Calculated properties

We ran r²SCAN+U on rhombohedral La2CoAlO6 (R-3) (non-spin-polarized) and found that its volume is 10.9 Å³ per atom.

We ran DFT (r2SCAN) on CsCl-type thallium(I) chloride and found that its volume is 28.3 Å³ per atom. As measured, it has a volume of 29.68 Å³/atom (diffraction).

We ran DFT (r2SCAN) on monoclinic tin tungstate (Cc) and found that its volume is 13.8 Å³ per atom. In experiments on SnWO4 (Pnna), the volume is 13.65 Å³/atom (diffraction).

When half-Heusler MgNiSb (F-43m) is calculated with DFT (PBEsol), the volume is 18.1 Å³ per atom.